Calculated properties

In the lab, ScNiSb (F-43m) shows a band gap of 0.38 eV (Arrhenius fit of resistivity). SCAN gives half-Heusler ScNiSb (space group F-43m) a calculated band gap of 0.4 eV. LDA (VWN) predicts that YScInN₃ (space group I4mm) has a calculated band gap of 0.5 eV. Measurements on CdTiO3 (R-3) find a band gap of 4.0 eV (film, 151.04 nm, UV-Vis transmission). HSEsol gives ilmenite CdTiO3 (space group R-3) a calculated band gap of 4.6 eV. Measurements on unstrained GaP (zincblende, F-43m) find a band gap of 2.3 eV (300 K). GW (G0W0@PBEsol) predicts that gallium monophosphide (ε_biax = +1.5% in the (001) plane) has a calculated band gap of 1.8 eV. HSE06@PBE gives tetragonal silicon(IV) sulfide (space group I-42d) (-4.5% biaxial (001) strain at constant perpendicular cell length) a calculated band gap of 3.4 eV. HSE06 gives macedonite (lead(II) titanate) (under an applied pressure of 10 GPa) a calculated band gap of 2.7 eV. GW (G0W0@PBEsol) gives YGaN2 (space group P-4m2) (-3% biaxial strain in the (001) plane, other dimensions held) a calculated band gap of 1.4 eV. r2SCAN predicts that MgHgS2 (space group P-4m2) has a calculated band gap of 1.6 eV. GW (G0W0@PBEsol) predicts that ordered AlAs₀.₅Sb₀.₅ (space group P-4m2) (under an applied pressure of 4 GPa) has a calculated band gap of 1.2 eV. When unstrained Si (4-layer polytype, P63/mmc) is measured, the band gap is 1.2 eV (optical transmission). PBEsol predicts that hexagonal diamond elemental silicon (ε_biax = +3% in the (10-10) plane) has a calculated band gap of 0.0 eV. HSE06@PBE predicts that GaAlBP₃ (space group P3m1) has a calculated band gap of 1.6 eV. PBE gives ScLiGe (space group P6₃mc) a calculated band gap of 0.0 eV.